Relaxed structures from a DFT study of interstitial Cr in GeO2 (P3121)

They can include metastable forms and reference structures, such as a clean host or a free molecule. Learned potentials proposed many of the starting structures, and made any amorphous part.

A periodic cell (CrGe24O48, charge +5, net moment 1 μB), relaxed in HSE06:
73
Lattice="-4.9875 -8.6387 0 -9.9751 0 0 0 0 -11.3487" pbc="T T T"
Ge -3.745 -6.45 -11.299
Cr -10.44 -7.298 -11
O -4.033 -4.875 -10.653
O -8.64 -4.63 -10.719
O -1.617 -0.514 -10.745
O -6.445 -0.3 -10.668
Ge -7.591 -5.965 -10.514
O -11.16 -3.239 -10.285
O -8.587 -7.408 -10.112
O -6.189 -3.092 -10.1
O -13.886 -7.6 -10.012
O -10.816 -6.013 -9.869
Ge -10.049 -4.389 -9.687
Ge -5.164 -4.332 -9.459
Ge -2.724 -0.243 -9.471
Ge -7.832 -0.172 -9.408
O -6.443 -5.66 -9.069
O -8.69 -1.622 -9.087
O -3.888 -1.414 -9.001
O -11.765 -8.367 -8.119
O -6.884 -8.273 -8.067
O -9.515 -4.074 -8.064
O -4.441 -3.947 -7.955
Ge -8.826 -2.535 -7.576
Ge -6.35 -6.744 -7.512
Ge -3.812 -2.371 -7.522
O -4.694 -6.733 -7.084
O -7.215 -2.783 -6.969
O -2.176 -2.531 -7.019
Ge -11.409 -7.572 -6.658
O -9.721 -7.203 -6.634
O -9.651 -1.587 -6.374
O -4.747 -1.586 -6.288
O -7.24 -6.005 -6.23
O -12.191 -6.13 -6.142
Ge -3.898 -6.077 -5.667
Ge -6.324 -2.001 -5.722
Ge -1.285 -1.776 -5.738
Ge -8.842 -6.122 -5.604
O -6.923 -0.251 -5.425
O -9.333 -4.531 -5.217
O -1.927 -0.206 -5.233
O -4.414 -4.518 -5.148
O -13.993 -7.22 -4.333
O -11.3 -2.744 -4.284
O -6.375 -2.799 -4.197
O -8.899 -7.118 -3.973
Ge -12.851 -8.421 -3.867
Ge -10.221 -3.994 -3.79
Ge -7.705 -8.556 -3.725
Ge -5.323 -4.11 -3.702
O -11.088 -5.427 -3.26
O -8.708 -1.162 -3.33
O -6.296 -5.468 -3.195
O -3.826 -1.126 -3.213
O -11.508 -8.113 -2.803
Ge -10.317 -6.867 -2.759
O -9.113 -3.731 -2.481
O -6.705 -8.115 -2.393
O -4.287 -3.758 -2.356
Ge -5.922 -6.634 -1.978
Ge -3.541 -2.261 -1.909
Ge -8.485 -2.209 -1.945
O -4.246 -6.915 -1.542
O -1.866 -2.472 -1.541
O -6.829 -2.324 -1.437
O -9.591 -7.062 -1.147
O -9.336 -1.599 -0.555
O -4.309 -1.598 -0.463
O -11.94 -6.465 -0.44
O -6.393 -6.11 -0.358
Ge -10.975 -1.967 -0.121
Ge -5.94 -1.94 -0.021

A periodic cell (CrGe24O48, charge +5, net moment 3 μB), relaxed in HSE06 with forces of up to 0.14 eV/Å left:
73
Lattice="-4.9875 -8.6387 0 -9.9751 0 0 0 0 -11.3487" pbc="T T T"
Ge -3.72 -6.444 -11.302
Cr -10.43 -7.311 -10.995
O -1.621 -0.502 -10.755
O -4.044 -4.873 -10.655
O -8.647 -4.63 -10.725
O -6.448 -0.3 -10.674
Ge -7.595 -5.964 -10.51
O -11.169 -3.215 -10.282
O -8.582 -7.407 -10.093
O -6.197 -3.09 -10.098
O -13.887 -7.589 -10.007
O -10.822 -6.007 -9.908
Ge -10.048 -4.359 -9.705
Ge -5.168 -4.33 -9.462
Ge -2.713 -0.241 -9.465
Ge -7.836 -0.166 -9.412
O -6.449 -5.657 -9.066
O -8.694 -1.613 -9.083
O -3.88 -1.414 -9.004
O -11.752 -8.36 -8.132
O -6.877 -8.277 -8.06
O -9.519 -4.071 -8.077
O -4.443 -3.948 -7.958
Ge -8.829 -2.531 -7.575
Ge -6.351 -6.743 -7.509
Ge -3.808 -2.375 -7.527
O -4.694 -6.736 -7.084
O -7.215 -2.783 -6.977
O -2.173 -2.536 -7.021
Ge -11.406 -7.576 -6.66
O -9.719 -7.205 -6.633
O -9.653 -1.591 -6.369
O -4.745 -1.591 -6.292
O -7.24 -6.006 -6.226
O -12.191 -6.134 -6.149
Ge -3.897 -6.083 -5.668
Ge -6.321 -2.008 -5.727
Ge -1.289 -1.778 -5.735
Ge -8.841 -6.128 -5.597
O -6.919 -0.258 -5.426
O -9.334 -4.536 -5.214
O -1.933 -0.211 -5.228
O -4.412 -4.524 -5.149
O -13.986 -7.224 -4.335
O -11.302 -2.749 -4.284
O -6.374 -2.803 -4.202
O -8.901 -7.124 -3.967
Ge -12.845 -8.425 -3.867
Ge -10.222 -3.999 -3.789
Ge -7.706 -8.561 -3.717
Ge -5.323 -4.115 -3.705
O -11.087 -5.431 -3.255
O -8.706 -1.166 -3.336
O -6.297 -5.474 -3.2
O -3.828 -1.132 -3.212
O -11.507 -8.12 -2.797
Ge -10.32 -6.871 -2.747
O -9.117 -3.731 -2.478
O -6.706 -8.114 -2.387
O -4.287 -3.766 -2.358
Ge -5.921 -6.631 -1.974
Ge -3.544 -2.269 -1.91
Ge -8.485 -2.21 -1.949
O -4.25 -6.912 -1.535
O -1.868 -2.475 -1.545
O -6.83 -2.333 -1.438
O -9.581 -7.074 -1.141
O -9.335 -1.601 -0.557
O -4.311 -1.605 -0.463
O -11.928 -6.417 -0.382
O -6.41 -6.094 -0.364
Ge -10.979 -1.953 -0.133
Ge -5.943 -1.944 -0.024

A periodic cell (CrGe24O48, charge +4, net moment 2 μB), relaxed in HSE06 with forces of up to 0.11 eV/Å left:
73
Lattice="-4.9875 -8.6387 0 -9.9751 0 0 0 0 -11.3487" pbc="T T T"
Ge -3.864 -6.404 -11.294
Ge -8.386 -6.189 -11.253
O -6.73 -0.512 -10.911
O -4.236 -4.859 -10.688
O -8.809 -4.607 -10.721
O -1.726 -0.421 -10.722
Cr -10.83 -7.375 -10.251
Ge -8.437 -0.654 -10.343
O -14.031 -7.698 -10.131
O -11.161 -3.136 -10.128
O -8.869 -7.427 -9.967
O -6.202 -3.04 -9.998
Ge -9.957 -4.182 -9.477
Ge -5.281 -4.371 -9.356
Ge -2.763 -0.121 -9.346
O -10.829 -5.736 -9.188
O -8.845 -1.679 -9.063
O -6.376 -5.654 -8.932
O -3.817 -1.409 -8.939
O -11.378 -7.949 -8.734
O -6.853 -8.212 -8
O -4.276 -3.978 -8.005
O -9.301 -3.97 -7.9
Ge -10.999 -6.584 -7.561
Ge -6.23 -6.666 -7.496
Ge -8.61 -2.414 -7.461
Ge -3.649 -2.437 -7.504
O -4.568 -6.902 -7.067
O -1.975 -2.599 -7.079
O -6.944 -2.541 -7.065
O -9.466 -6.926 -6.907
O -12.068 -5.904 -6.44
O -4.463 -1.692 -6.17
O -9.481 -1.637 -6.195
O -7.029 -5.947 -6.132
Ge -3.697 -6.171 -5.761
Ge -6.101 -1.916 -5.657
Ge -1.162 -1.898 -5.702
Ge -8.632 -6.199 -5.526
O -6.746 -0.345 -5.257
O -4.248 -4.629 -5.198
O -1.796 -0.347 -5.241
O -9.336 -4.696 -5.026
O -13.632 -7.17 -4.332
O -11.278 -2.896 -4.267
O -6.271 -2.939 -4.258
O -8.75 -7.255 -4.149
Ge -12.661 -8.52 -3.87
Ge -7.731 -8.633 -3.835
Ge -5.214 -4.247 -3.799
Ge -10.267 -4.159 -3.665
O -6.258 -5.557 -3.306
O -3.778 -1.28 -3.304
O -8.717 -1.123 -3.211
O -11.304 -5.378 -2.931
O -6.699 -8.265 -2.463
O -11.616 -8.163 -2.49
O -4.216 -3.885 -2.399
O -9.264 -3.732 -2.287
Ge -6.048 -6.726 -2.063
Ge -3.527 -2.354 -1.98
Ge -8.467 -2.253 -1.948
Ge -11.169 -6.657 -1.823
O -4.394 -6.89 -1.51
O -1.851 -2.507 -1.47
O -6.885 -2.606 -1.383
O -9.776 -6.935 -0.752
O -6.833 -6.19 -0.562
O -4.309 -1.72 -0.521
O -9.333 -1.534 -0.388
O -12.037 -6.495 -0.185
Ge -5.916 -2.082 -0.048
Ge -1.159 -1.925 -0.015

A periodic cell (CrGe24O48, charge +2, net moment 4 μB), relaxed in HSE06 with forces of up to 0.13 eV/Å left:
73
Lattice="-4.9875 -8.6387 0 -9.9751 0 0 0 0 -11.3487" pbc="T T T"
O -4.269 -4.704 -10.837
O -9.154 -4.629 -10.823
O -6.895 -0.564 -10.827
O -1.605 -0.362 -10.801
Cr -10.184 -8.262 -10.405
O -13.84 -7.324 -9.978
O -8.518 -7.272 -9.975
O -6.393 -3.116 -10.014
O -11.251 -2.995 -9.979
Ge -10.191 -4.258 -9.455
Ge -5.258 -4.316 -9.455
Ge -7.448 -8.586 -9.369
Ge -7.91 -0.012 -9.438
O -11.11 -5.665 -9.017
O -3.734 -1.088 -8.961
O -6.214 -5.653 -8.912
O -8.883 -1.255 -8.803
O -11.488 -8.181 -8.461
O -9.224 -3.902 -8.063
O -4.271 -3.77 -8.144
O -6.563 -8.208 -7.962
Ge -11.031 -6.682 -7.6
Ge -3.648 -2.248 -7.606
Ge -6.036 -6.619 -7.471
Ge -8.649 -2.381 -7.468
O -9.409 -6.983 -7.064
O -6.969 -2.517 -7.082
O -1.998 -2.484 -7.127
O -4.39 -6.843 -6.997
O -11.888 -6.075 -6.233
O -6.963 -5.978 -6.161
O -4.488 -1.615 -6.228
O -9.496 -1.781 -6.085
Ge -8.606 -6.272 -5.674
Ge -1.198 -1.964 -5.661
Ge -6.113 -1.908 -5.688
Ge -13.513 -6.209 -5.618
O -9.308 -4.75 -5.224
O -6.767 -0.38 -5.181
O -4.102 -4.645 -5.119
O -1.786 -0.427 -5.119
O -11.377 -3.102 -4.351
O -8.745 -7.28 -4.261
O -6.242 -3.001 -4.347
O -13.661 -7.252 -4.237
Ge -12.707 -8.626 -3.777
Ge -7.764 -8.626 -3.766
Ge -10.294 -4.362 -3.848
Ge -5.19 -4.268 -3.805
O -6.171 -5.64 -3.382
O -8.807 -1.258 -3.299
O -11.207 -5.712 -3.235
O -3.852 -1.236 -3.215
O -9.328 -3.927 -2.467
O -11.702 -8.29 -2.376
O -6.792 -8.198 -2.379
O -4.341 -3.836 -2.339
Ge -6.073 -6.672 -1.998
Ge -8.706 -2.388 -1.995
Ge -11.142 -6.735 -1.851
Ge -3.718 -2.295 -1.848
O -7.061 -2.708 -1.509
O -4.473 -6.933 -1.39
O -2.086 -2.525 -1.322
O -9.63 -7.105 -0.961
O -6.935 -5.901 -0.668
O -11.991 -6.118 -0.457
O -9.459 -1.769 -0.549
O -4.668 -1.644 -0.483
Ge -6.305 -2.15 -0.088
Ge -3.687 -6.249 -0.006
Ge -8.49 -6.115 -0.014
Ge -1.12 -1.942 -0.01

A periodic cell (CrGe24O48, charge +5, net moment 1 μB), relaxed in DD-RSH-CAM with forces of up to 0.16 eV/Å left:
73
Lattice="-4.9875 -8.6387 0 -9.9751 0 0 0 0 -11.3487" pbc="T T T"
Ge -3.77 -6.485 -11.284
Cr -10.406 -7.3 -10.979
O -8.6 -4.65 -10.661
O -1.619 -0.581 -10.712
O -4.072 -4.947 -10.62
O -6.418 -0.298 -10.631
Ge -7.571 -5.976 -10.502
O -11.104 -3.286 -10.35
O -8.55 -7.426 -10.161
O -6.146 -3.092 -10.135
O -13.846 -7.64 -10.029
O -10.724 -6.028 -9.864
Ge -10.02 -4.401 -9.697
Ge -5.175 -4.332 -9.469
Ge -2.709 -0.235 -9.474
Ge -7.795 -0.172 -9.397
O -6.436 -5.654 -9.073
O -8.643 -1.598 -9.06
O -3.863 -1.372 -8.977
O -11.784 -8.322 -8.11
O -6.877 -8.214 -8.118
O -9.538 -4.021 -8.097
O -4.461 -3.895 -8
Ge -8.854 -2.515 -7.588
Ge -6.359 -6.718 -7.52
Ge -3.838 -2.348 -7.537
O -4.739 -6.678 -7.054
O -2.244 -2.496 -6.978
O -7.28 -2.758 -6.94
Ge -11.425 -7.599 -6.633
O -9.764 -7.229 -6.559
O -9.714 -1.613 -6.411
O -7.295 -6.053 -6.264
O -4.815 -1.606 -6.342
O -12.227 -6.188 -6.135
Ge -3.905 -6.097 -5.652
Ge -6.35 -2.013 -5.732
Ge -1.306 -1.794 -5.728
Ge -8.852 -6.163 -5.585
O -6.936 -0.278 -5.434
O -9.328 -4.589 -5.204
O -1.934 -0.253 -5.193
O -4.412 -4.565 -5.115
O -13.96 -7.244 -4.352
O -11.249 -2.779 -4.313
O -6.336 -2.81 -4.231
O -8.88 -7.132 -3.969
Ge -12.821 -8.421 -3.891
Ge -10.184 -4.01 -3.806
Ge -7.69 -8.544 -3.712
Ge -5.306 -4.1 -3.708
O -8.653 -1.134 -3.315
O -11.001 -5.423 -3.232
O -6.241 -5.443 -3.163
O -3.792 -1.088 -3.178
O -11.484 -8.074 -2.879
Ge -10.281 -6.875 -2.762
O -9.087 -3.674 -2.535
O -6.711 -8.051 -2.414
O -4.303 -3.69 -2.383
Ge -5.924 -6.609 -1.964
Ge -8.493 -2.183 -1.955
Ge -3.561 -2.229 -1.902
O -4.282 -6.908 -1.505
O -1.914 -2.435 -1.517
O -6.872 -2.27 -1.394
O -9.624 -7.075 -1.152
O -9.381 -1.619 -0.598
O -4.349 -1.592 -0.485
O -11.967 -6.511 -0.407
O -6.42 -6.118 -0.363
Ge -10.984 -1.99 -0.131
Ge -5.953 -1.918 -0.018

A periodic cell (CrGe24O48, charge +2, net moment 4 μB), relaxed in DD-RSH-CAM with forces of up to 0.12 eV/Å left:
73
Lattice="-4.9875 -8.6387 0 -9.9751 0 0 0 0 -11.3487" pbc="T T T"
O -4.26 -4.757 -10.805
O -9.163 -4.67 -10.815
O -6.897 -0.57 -10.82
O -1.649 -0.408 -10.78
Cr -10.281 -8.107 -10.401
O -13.821 -7.358 -10
O -8.526 -7.271 -9.985
O -6.304 -3.094 -10.029
O -11.202 -3.008 -10
Ge -5.221 -4.3 -9.452
Ge -10.159 -4.247 -9.46
Ge -7.899 -0.024 -9.457
Ge -7.493 -8.586 -9.385
O -11.057 -5.632 -8.991
O -6.183 -5.595 -8.885
O -3.705 -1.095 -8.918
O -8.832 -1.231 -8.763
O -11.479 -8.112 -8.544
O -4.238 -3.736 -8.173
O -9.198 -3.853 -8.102
O -6.59 -8.154 -8.028
Ge -11.044 -6.663 -7.611
Ge -3.637 -2.243 -7.597
Ge -6.069 -6.605 -7.496
Ge -8.639 -2.37 -7.465
O -6.99 -2.509 -7.051
O -2.026 -2.482 -7.069
O -9.471 -6.97 -7.023
O -4.456 -6.834 -6.986
O -11.96 -6.112 -6.29
O -4.519 -1.653 -6.253
O -7.014 -6.011 -6.203
O -9.515 -1.813 -6.112
Ge -8.619 -6.297 -5.673
Ge -1.184 -1.984 -5.651
Ge -6.111 -1.936 -5.685
Ge -13.548 -6.245 -5.636
O -9.308 -4.809 -5.175
O -6.762 -0.44 -5.157
O -4.128 -4.717 -5.104
O -1.754 -0.471 -5.087
O -11.309 -3.108 -4.354
O -6.199 -3.03 -4.372
O -13.628 -7.3 -4.287
O -8.699 -7.321 -4.296
Ge -7.73 -8.636 -3.773
Ge -10.259 -4.352 -3.824
Ge -5.177 -4.283 -3.807
Ge -7.696 0 -3.784
O -6.15 -5.619 -3.345
O -8.747 -1.249 -3.258
O -11.165 -5.664 -3.172
O -3.785 -1.232 -3.204
O -9.306 -3.879 -2.476
O -11.682 -8.24 -2.428
O -6.789 -8.161 -2.41
O -4.325 -3.803 -2.388
Ge -6.094 -6.66 -1.995
Ge -8.702 -2.366 -1.965
Ge -3.72 -2.291 -1.86
Ge -11.151 -6.725 -1.846
O -4.525 -6.906 -1.365
O -7.099 -2.686 -1.433
O -2.127 -2.522 -1.283
O -9.677 -7.078 -0.917
O -6.984 -5.933 -0.691
O -9.519 -1.766 -0.575
O -12.034 -6.192 -0.465
O -4.68 -1.655 -0.541
Ge -6.274 -2.12 -0.074
Ge -3.709 -6.278 -0.002
Ge -8.499 -6.134 -0.002
Ge -1.146 -1.95 -0.007
